Task: estimate the r²SCAN+D3(BJ)-ATM result for Ge2 Mg1 Pt1 Sr1 (I-4m2) (+2.25% (001) biaxial strain).
Answer: V/N 21 Å^3/atom

Task: estimate the optB88-vdW result for Ag1 Ir2 (I4/mmm).
Answer: V/N 16 Å^3/atom

Measurements on Nb3B4 (Immm) find a volume of 10.97 Å³/atom (diffraction).
Q: What does PET-OMat-S (machine-learned potential) give for Nb3B4 (Immm)?
A: The V/N is 11 Å^3/atom.

Task: estimate the MACE-MPA-0 (machine-learned potential) result for Zr4NiCu (I422).
Answer: V/N 19 Å^3/atom

Task: estimate the HSE06+D3(BJ) result for S2 Sb2 Te1 (C2/m).
Answer: V/N 25 Å^3/atom

Task: estimate the HSE06 result for Al2B3N5 (I-4m2) (at 2.5 GPa).
Answer: V/N 7 Å^3/atom

Task: estimate the BEEF-vdW result for Sc2SiAl (Pmma).
Answer: V/N 18 Å^3/atom

Task: estimate the PBEsol result for Ag2 Cu1 Ge1 S4 (I-4).
Answer: V/N 20 Å^3/atom

Q: What does MACE-MPA-0 (machine-learned potential) give for Mo1 Si2 V3 (Fmm2)?
A: The V/N is 13 Å^3/atom.

Q: What does SevenNet-l3i5+D3(BJ) (machine-learned potential) give for Li1 N1 O1 Zr1 (Pmmn)?
A: The V/N is 11 Å^3/atom.

Task: estimate the r2SCAN result for Co1 Ge2 Hf2 Pd1 (P3m1).
Answer: V/N 16 Å^3/atom

Q: What does rVV10 give for Sb1 Sc1 Se1 Te2 (C2/m)?
A: The V/N is 31 Å^3/atom.

Q: What does r2SCAN give for F4 H1 Li5 (R-3m) (+2% (0001) biaxial strain)?
A: The V/N is 8 Å^3/atom.

Q: What does LDA give for In2 Se1 Te1 (P-6m2)?
A: The V/N is 31 Å^3/atom.

Task: estimate the LDA result for Cd1 O3 Sn1 (P21/m).
Answer: V/N 15 Å^3/atom

Q: What does PBEsol give for Ag1 C2 Cu1 V4 (P-6m2)?
A: The V/N is 12 Å^3/atom.

Q: What does r²SCAN+rVV10 give for As1 Pd5 Zr1 (P4/mmm)?
A: The V/N is 16 Å^3/atom.

Q: What does HSEsol+SOC give for Sn1 V1 Zr1 (I4/mmm)?
A: The V/N is 19 Å^3/atom.

Task: estimate the LDA result for Ag1 Cd5 Pd2 (Cmmm).
Answer: V/N 17 Å^3/atom

Task: estimate the HSEsol result for Co3 Cu8 Ni1 (P-3m1).
Answer: V/N 11 Å^3/atom

Q: What does HSE06 give for Al1 In2 N3 (P3m1) (at 10 gigapascals)?
A: The V/N is 13 Å^3/atom.

When Ag1 I2 Tl1 (I4/mcm) at ambient pressure is measured, the volume is 33.30 Å³/atom (diffraction).
Q: What does optPBE-vdW give for Ag1 I2 Tl1 (I4/mcm) (at 1 gigapascals)?
A: The V/N is 34 Å^3/atom.

Task: estimate the AM05 result for Hf4 Mg3 Zr2 (P-1).
Answer: V/N 22 Å^3/atom

Q: What does r2SCAN give for As1 Rb1 Sn1 (R3m)?
A: The V/N is 34 Å^3/atom.

Task: estimate the r²SCAN+SOC result for Zr4AsP (Imma).
Answer: V/N 19 Å^3/atom

Q: What does PET-OMat-S+D3(BJ) (machine-learned potential) give for WSSe (R3m) (at 6 GPa)?
A: The V/N is 17 Å^3/atom.

Q: What does HISS give for Cd1 Hf1 Pd6 (P4/mmm)?
A: The V/N is 16 Å^3/atom.

Experiment gives unstrained PbSe (Fm-3m) a volume of 28.45 Å³/atom (120 K, diffraction).
Q: What does PET-OMAD-S (machine-learned potential) give for rock-salt PbSe (+2.4% (110) biaxial strain)?
A: The V/N is 29 Å^3/atom.

Task: estimate the HSE06 result for Pd5 Ta1 (Cmmm).
Answer: V/N 15 Å^3/atom

Q: What does SevenNet-l3i5 (machine-learned potential) give for C3 Hf1 Zr2 (P3m1) (+0.8% (0001) biaxial strain)?
A: The V/N is 17 Å^3/atom.

Q: What does PET-OMat-S (machine-learned potential) give for B2 Ni1 Pd1 (Pmn21)?
A: The V/N is 9 Å^3/atom.

Q: What does PBEsol give for half-Heusler HfPtPb (F-43m)?
A: The V/N is 22 Å^3/atom.